First-principles data

## lanthanum iron oxide (P3̄m1, trigonal)
GGA-PBEsol results
formation energy: -2.07 eV per atom
experiment: LaFeO3 (Pnma): formation enthalpy = -1374 kJ/mol (298 K)

## cubic SrF2 (Fm-3m)
PBE+D3 results
volume: 16.5 Å³ per atom
experiment: volume = 15.54 Å³/atom (diffraction)

## vanadium(IV) sulfide, 2D slab, isotropic in-plane strain of +1.2%
PW91 results
remark: doubtful
net magnetic moment: 0.09 μB per atom

## AgInV₂O₆ (P4/mmm, tetragonal), at 8 GPa
PET-OMat-S (machine-learned potential) results
volume: 11.0 Å³ per atom

## cubic spinel cupric chromite
GGA-PBEsol results
density: 5.491 g/cm³
mean distance to the nearest neighbour: 1.959 Å
lattice constant a: 8.243 Å
mean distance from the Cu site to its 4 nearest neighbours: 1.976 Å
experiment: a = 8.35 Å (spinel); CuCr2O4 (tetragonal spinel, I41/amd): density = 5.4 g/cm³

## Bi₂ScAlO₆ (R3, rhombohedral)
GGA-PBEsol results
formation energy: -2.33 eV per atom

## MgPbSn2O6 (P4/mmm)
GGA-PBE results
volume: 13.8 Å³ per atom

## Ge₇C (P4̄3m, cubic)
GGA-PBE results
remark: without LO-TO splitting
highest zone-center phonon frequency: 462 cm⁻¹

## Y₂GaAlN₄ (Cm, monoclinic)
GGA-PBEsol results
volume: 14.3 Å³ per atom

## NiSi2 (Fm-3m), +1.5% biaxial strain in the (001) plane
GGA-PBEsol results
remark: without LO-TO splitting
highest zone-center phonon frequency: 353 cm⁻¹

## cooperite (platinous sulfide), +2% equibiaxial strain in (001)
PW91 results
calculated smallest direct gap: 0.411 eV
experiment: PtS (tetragonal, B17, P42/mmc): band gap = 0.64 eV (polycrystal, thermal gap, p-type)

## ordered Si₂.₅Ge₀.₅N₄ (Cc, monoclinic)
WC results
mean electron effective mass: 0.69 electron masses